First-principles data

Calculations on NPtV3 in Pm-3m with BEEF-vdW yield a DOS within ~0.2 eV of EF of 0.980 states/eV per atom, a G_VRH of 120.4 GPa, a Young's modulus E in the Hill approximation of 309.9 GPa, a second-order elastic constant C11 of 423.1 GPa, a second-order elastic constant C12 of 151.8 GPa and a second-order elastic constant C44 of 111.2 GPa.
Calculations on Cd5PbS6 in R3 with LDA (remark: doubtful: it includes the strain energy of another functional's geometry) yield a formation enthalpy of -0.60 eV atom⁻¹.
Calculations on γ′-gallium selenide ((0001) in-plane biaxial strain of -4.5%, no out-of-plane cell relaxation) with r²SCAN+D3(BJ) yield an energy relative to the unstrained structure of 45.35 meV atom⁻¹ and an average in-plane stress (tensile positive) of -7.129 GPa.
With PBEsol, we obtain for CuNaSe in Cmcm (external pressure of 6 GPa) a calculated minimum direct band gap of 1.740 eV.
Calculations on Cs2K2Cd4As3P in Cm with HISS yield a calculated bandgap of 0.87 eV.
When CuGaTe2 (I-42d) is measured, the longitudinal speed of sound is 3.98 km/s (roughly, by ultrasonic pulses), the transverse speed of sound is 2.072 km/s and the Debye temperature is 229 K (from elastic constants, from speeds of sound). Calculations on chalcopyrite copper gallium telluride in I-42d with r2SCAN yield a second-order elastic constant C44 of 37.52 GPa, a highest Γ-point phonon frequency of the simulation cell of 204.5 cm⁻¹, a Poisson's ratio (Voigt–Reuss–Hill average) of 0.280, a vL (polycrystal) of 3.943 km s⁻¹, a shear sound speed (polycrystalline) of 2.179 km s⁻¹ and an elastic Debye temperature θD of 239.9 K.
With PBEsol, we obtain for Al2LiLu3 in P4/mmm a bulk modulus K of 52 GPa.
Experimentally, BN (hexagonal (h-BN), P63/mmc) has a smallest direct gap of 6.4 eV (film, 300 K, photocurrent spectroscopy). Calculations on rhombohedral boron nitride (external pressure of 4.5 GPa) with HSE06 yield a calculated minimum direct band gap of 6.168 eV.
Calculations on ordered Ga0.2Al0.8N in R3m with WC yield a directionally averaged hole effective mass (harmonic mean) of 0.691 mₑ.
In experiments on Fe3Ge (P63/mmc), the volume is 12.21 Å³/atom (diffraction). Calculations on L12 Fe3Ge with SevenNet-l3i5 (machine-learned potential) yield an atomic volume of 12.2 Å^3/atom.
Calculations on Cu3O2Tl in P2 (external pressure of 5 GPa) with r2SCAN (remark: without LO-TO splitting) yield a highest Γ-point phonon frequency of 721 cm⁻¹.
In the lab, C2HgN2S2 (thiocyanate, C2/m) shows a formation enthalpy of 48 kcal/mol (single crystal). Calculations on C2HgN2S2 in P2_1/c with MACE-MPA-0+D3(BJ) (machine-learned potential) yield a formation enthalpy of 0.20 eV atom⁻¹.
Calculations on ordered Mg0.25Cd0.75B2 in P6/mmm with BEEF-vdW yield a second-order elastic constant C33 of 212.0 GPa, a second-order elastic constant C44 of 24.80 GPa, a mixing energy relative to MgB2 and CdB2 in the P6/mmm structure of 20.69 meV atom⁻¹ and a Poisson's ratio (Voigt–Reuss–Hill average) of 0.305.
With r2SCAN, we obtain for CsF6HgY in P312 an atomic volume of 22.4 Å^3/atom.
Calculations on Ca2FeO3 in Immm with r²SCAN+rVV10 (remark: not the ground state) yield an atomic volume of 12.3 Å^3/atom.
Calculations on Li2AuSi in F-43m with r²SCAN+SOC yield a DOS within ~0.2 eV of EF of 0.242 states/eV per atom and a mean Fermi velocity ⟨vF⟩ of 9.672 10⁵ m/s.
With r2SCAN, we obtain for ordered CsMgP0.5Sb0.5 in P4mm a lowest optical-branch frequency at the BZ center (negative for an imaginary mode) of 53.18 cm⁻¹, a κl,avg (300 K) of 1.685 W/m-K, an in-plane (⊥ c) lattice thermal conductivity at 300 K of 2.227 W/m-K, a c-axis lattice thermal conductivity at 300 K of 0.602 W/m-K and an average lattice thermal conductivity of the isotopically pure crystal at 300 K of 1.700 W/m-K.
With HSE06, we obtain for SrZn3Si in I4mm a bulk modulus K of 60 GPa.
Calculations on CuLaPdZn in R3m (biaxially strained by -2.4% in the (11-20) plane) with PET-OMat-S (machine-learned potential) (remark: without LO-TO splitting) yield a highest Γ-point phonon frequency of 206 cm⁻¹.
With HSE06+D3, we obtain for GaHgISe in P3m1 an atomic volume of 30.1 Å^3/atom.
With r2SCAN, we obtain for MgAu5As in P4/mmm (remark: doubtful) a DOS within ~0.2 eV of EF of 0.298 states/eV per atom.
Calculations on InRhTe2 in R-3m with AM05 yield a DOS within ~0.2 eV of EF of 0.558 states/eV per atom and a mean Fermi velocity ⟨vF⟩ of 4.755 10⁵ m/s.
Calculations on ordered Ir3Si0.5Ge0.5 in I-42m with r2SCAN yield a lattice constant a of 5.264 Å, a c of 8.081 Å, a D_calc of 18.60 g cm⁻³, a mean nearest-neighbor separation of 2.479 Å, a min. Si–1NN distance of 2.420 Å and a maximum distance from Si to its first-shell neighbors of 2.632 Å.
With PBEsol, we obtain for Mg2Ti3 in R-3m (biaxially strained by -1.6% in the (0001) plane) (remark: without LO-TO splitting) a highest Γ-point phonon frequency of 311 cm⁻¹.
With HSE06, we obtain for Se4WZn in C2/c (external pressure of 3 GPa) (remark: doubtful: the average over energy may be far from the value at the Fermi level itself, and can even change the other way) a DOS within ~0.4 eV of EF of 0.177 states/eV per atom.
With r²SCAN+rVV10, we obtain for CaAgSeCl in R-3m a formation enthalpy of -1.65 eV atom⁻¹.
With PET-OMAD-S (machine-learned potential), we obtain for Cu4TiTe4 in I-42m (remark: without LO-TO splitting) a highest Γ-point phonon frequency of 273 cm⁻¹.
With PBEsol, we obtain for ordered ZrVSn0.5Ge0.5 in Imma an average distance from Ge to its 9 nearest neighbors of 2.721 Å.
With PET-MAD-S 1.6 (machine-learned potential), we obtain for In5GaAs6 in P31m a formation enthalpy of -0.38 eV atom⁻¹.
Calculations on InBi (indium bismuthide) in P4/nmm (biaxially strained by +2.4% in the (001) plane) with r²SCAN-L (remark: doubtful) yield an energy relative to the unstrained structure of 8.264 meV atom⁻¹.
With PBEsol, we obtain for Au3Cu3Hf3Ti2Zr in Cmm2 (remark: without LO-TO splitting) a highest Γ-point phonon frequency of 254 cm⁻¹.
With rev-vdW-DF2, we obtain for ordered Si0.75Ge0.25SSe in Imm2 (remark: doubtful) a directionally averaged hole effective mass (harmonic mean) of 1.104 mₑ.